Q: What does LDA give for Ni substituting for Si in Ta2Si [I4/mcm] (1 in 8)?
A: The density of states within about 0.4 eV of the Fermi level is 0.589 states/eV per atom.

Q: What does r2SCAN give for a neutral O vacancy (V_O) in a sheet of H1 Li1 O1 (24-atom supercell) (remark: doubtful)?
A: The ionization energy is 5.21 eV.

Q: What does PBEsol give for La at the Ti position (La_Ti) in half-Heusler TiPtSn [F-43m, #216] (1/8 substitution)?
A: The lattice constant a is 6.237 Å, the mean distance from the doped site to its 4 nearest neighbours is 2.822 Å and the change in volume per atom is 4.093 %.

Task: estimate the HSE06 result for hexagonal La2O3.
Answer: calculated widest gap near the Fermi level 5.328 eV and calculated gap between filled and empty levels 5.328 eV
Measurements on it find a band gap of 5.4 eV (single crystal, optical absorption edge).

Task: estimate the SevenNet-0 (machine-learned potential) result for Hf1 N3 Ti1 Zr1 [Imm2, #44].
Answer: lowest optical phonon at the zone centre (negative if imaginary) 117.3 cm⁻¹

Task: estimate the PBE result for N at the O position (N_O) (next to 3 Mg and 3 Zn) in ordered Mg0.75Zn0.25O [P2_1/m, #11] (1/16 substitution).
Answer: lattice constant a 5.221 Å, lattice constant b 3.021 Å, lattice constant c 10.07 Å, mean distance from the doped site to its 6 nearest neighbours 2.140 Å and change in volume per atom 0.435 %

Task: estimate the LDA result for Se1 Te1 W1 [R3m, #160].
Answer: calculated band gap 0.83 eV

Task: estimate the PBE result for the (1 1 0) surface of zinc blende BAs (10.1 Å thick film).
Answer: electron affinity 4.53 eV